Cs4PtPd (space group R-3m, rhombohedral) / PBEsol / bulk modulus K 12 GPa
Sr2MgReO6 (space group Fm-3m, cubic) / MACE-MPA-0 (machine-learned potential) / bulk modulus K 126 GPa
ZnHfO3 (space group R3c, rhombohedral) / SevenNet-0 (machine-learned potential) / bulk modulus K 182 GPa
delta-NbN / r2SCAN (remark: doubtful: the cell's symmetry or starting geometry may have kept it from a lower structure) / bulk modulus K 325 GPa [measured: bulk modulus = 348 GPa]
zinc-blende Si0.5Ge0.5 / optB88-vdW / bulk modulus K 73 GPa
AlB2-type MgB2 (space group P6/mmm, hexagonal) / PBEsol / bulk modulus K 153 GPa [measured: bulk modulus = 143.9 GPa (ceramic, resonant ultrasound spectroscopy)]
MnPtCoNi5 (space group Pmmm, orthorhombic) / SevenNet-0 (machine-learned potential) / bulk modulus K 192 GPa
ScNbFe4 (space group F-43m, cubic) / SevenNet-0 (machine-learned potential) / bulk modulus K 166 GPa
cubic InN / PBE / bulk modulus K 120 GPa [measured: InN (wurtzite, P63mc): bulk modulus = 139 GPa (from measured elastic constants)]
Ru2Ni (space group C2/m) / MACE-MPA-0 (machine-learned potential) / bulk modulus K 262 GPa
bcc Rb / PBEsol / bulk modulus K 3 GPa [measured: bulk modulus = 2.5 GPa (bcc)]
Y2ScAlO6 (space group P-6m2, hexagonal) / MACE-MPA-0 (machine-learned potential) / bulk modulus K 150 GPa